First-principles data

When CsBeH3 (space group Pmmn) is calculated with G0W0 with spin-orbit coupling, the calculated band gap is 5.95 eV.
We ran HSE06+D3 on SbAsO₄ (space group P2₁/m) and found that its calculated band gap is 4.78 eV.
We ran hybrid DFT (HSE06) on LaGaAlH (space group P3m1) and found that its calculated band gap is 0.00 eV.
We ran hybrid DFT (HSE06) on Ba₅O₄(O₂) (space group I4mm) and found that its calculated band gap is 3.27 eV.
When PbBi₂CdO₆ (space group R3) is calculated with DD-r²SCANH with spin-orbit coupling, the calculated band gap is 2.98 eV.
We ran hybrid DFT (HSE06) on BaCu₂SnSe₄ (space group Ama2) and found that its calculated band gap is 1.57 eV. When it is measured, the band gap is 1.72 eV (powder).
When K₂NiTe (space group Cmcm) is calculated with r²SCAN+rVV10, the calculated band gap is 0.24 eV.
We ran DD-RSH-CAM with spin-orbit coupling on LiGeBr₃ (space group Pnma) and found that its calculated band gap is 4.76 eV.
We ran r²SCAN+rVV10 on K₃Rh(OH)₆ (space group R3̄c) and found that its calculated band gap is 2.74 eV.
We ran G0W0 with spin-orbit coupling on Ba₂NF (space group R3̄m) and found that its calculated band gap is 2.07 eV.
When SrPb(BO3)2 (space group R-3) is calculated with hybrid DFT (HSE06), the calculated band gap is 3.58 eV.
When CoGe₂ (space group Fm3̄m) is calculated with DFT (r2SCAN), the calculated band gap is 0.00 eV. Experiment gives CoGe2 (phase not stated) a band gap of 0 eV (metallic, no gap).
When BaGe₂ (space group P6/mmm) is calculated with DFT (r2SCAN), the calculated band gap is 0.00 eV. As measured, BaGe2 (orthorhombic, Pnma) has a band gap of 1.0 eV.
We ran hybrid DFT (HSE06) on LiBi3O4Cl2 (space group Amm2) and found that its calculated band gap is 3.60 eV.
We ran hybrid DFT (HSE06) on HgBr₂ (space group P3̄m1) and found that its calculated band gap is 2.63 eV. Measurements on HgBr2 (Cmc21) find a band gap of 3.6 eV.
When AgZnVO₄ (space group I4̄) is calculated with hybrid DFT (HSE06), the calculated band gap is 3.67 eV.
When Y2NiAs2 (space group P63/mmc) is calculated with hybrid DFT (HSE06), the calculated band gap is 0.00 eV.
When cubic AlP is calculated with GW (G0W0@r²SCAN), the calculated band gap is 2.72 eV. As measured, it has a band gap of 2.43 eV (zincblende, 300 K, indirect).
We ran r²SCAN+rVV10 on K₂AgPBr₆ (space group R3̄) and found that its calculated band gap is 1.00 eV.
We ran hybrid DFT (HSE06) on LiRaBr₃ (space group R3̄c) and found that its calculated band gap is 4.96 eV.
When Sr₃CdTa₂O₉ (space group P3̄m1) is calculated with hybrid DFT (HSE06), the calculated band gap is 5.05 eV.
When InSCl (space group R3m) is calculated with hybrid DFT (HSE06), the calculated band gap is 3.38 eV.
We ran r²SCAN+rVV10 on Rb₈CdBr₁₀F₄₀ (space group I422) and found that its calculated band gap is 3.30 eV.
We ran hybrid DFT (HSE06) on Hg(NH₂)Cl (space group Pmma) and found that its calculated band gap is 3.88 eV.
When Hg₃AsSe₄Br (space group P6₃mc) is calculated with hybrid DFT (HSE06), the calculated band gap is 1.91 eV. In experiments on it, the optical gap is 2.1 eV (taken as an indirect gap, at an unstated temperature, from a Tauc plot of absorption, on a single crystal).
We ran hybrid DFT (HSE06) on NaAcO2 (space group R-3m) and found that its calculated band gap is 4.27 eV.
We ran DFT (r2SCAN) on CsWO₃(OH) (space group P2₁/c) and found that its calculated band gap is 5.25 eV.
When AgSbO₃ (space group R3̄c) is calculated with hybrid DFT (HSE06), the calculated band gap is 1.05 eV. When AgSbO3 (phase not stated) is measured, the band gap is 2.4 eV.
We ran hybrid DFT (HSE06) on α-BiI (space group C2/m) and found that its calculated band gap is 1.17 eV. Measurements on it find a band gap of 0.17 eV (roughly, a direct gap, at 80 K, by angle-resolved photoemission, on a single crystal).
We ran DD-RSH-CAM with spin-orbit coupling on Na₂Ca₃AuSb₃ (space group Amm2) and found that its calculated band gap is 0.97 eV.
When NaLiI₂ (space group Pna2₁) is calculated with r²SCAN+rVV10, the calculated band gap is 4.49 eV.
We ran hybrid DFT (HSE06) on CsLi2YF6 (space group Fm-3m) and found that its calculated band gap is 5.31 eV.